Calculated properties

compound  space group  case  functional  atomic volume [Å^3/atom]  expt.
LiCu$_8$  I4/mmm, No. 139  -  r2SCAN  11  -
La$_2$Pd$_4$In$_3$Si  P-4m2, No. 115  -  PBEsol  21  -
C$_7$H$_8$N$_4$Te  P2$_1$, No. 4  biaxially strained by -2% in the (010) plane  MACE-MPA-0+D3(BJ) (machine-learned potential)  11  -
Ru$_2$Ir$_3$Co  Amm2, No. 38  -1% strain applied along the [100] axis  SevenNet-0 (machine-learned potential)  14  -
Ir3Si4  R-3m  -  optPBE-vdW  16  -
HgZnSSe  P6$_3$mc, No. 186  -  vdW-DF-C09  24  -
RbLiGeF$_6$  P312, No. 149  -  BEEF-vdW  16  -
MoMn$_2$Ga  Fm-3m, No. 225  -  AM05  12  -
Pd$_2$Ni  I4/mmm, No. 139  opposite spins on successive (110) layers  PBEsol  13  -
α-Zn2V2O7  C2/c  -  PET-OMat-S (machine-learned potential)  14  Zn2V2O7 (C2/m): volume = 12.71 Å³/atom (diffraction)
InSnCu$_2$  P-3m1, No. 164  P-3m1 site ordering, fraction of unlike pairs = 25%  PET-OMat-S (machine-learned potential)  19  -
C$_3$H$_3$IO$_2$  Cmce, No. 64  at 1 GPa  r2SCAN+rVV10  12  C3H3IO2 (Cmce) at ambient pressure: volume = 13.97 Å³/atom (213 K, diffraction)
Nb$_2$WReTe$_8$  Pmm2, No. 25  -  r2SCAN+rVV10  26  -
Ni2In-type MnFeGe  P6$_3$/mmc, No. 194  -  r2SCAN  13  -
V$_3$Si$_5$C$_8$  P3m1, No. 156  -  PBEsol  11  -
CoNi$_7$  Fm-3m, No. 225  -  LDA  10  -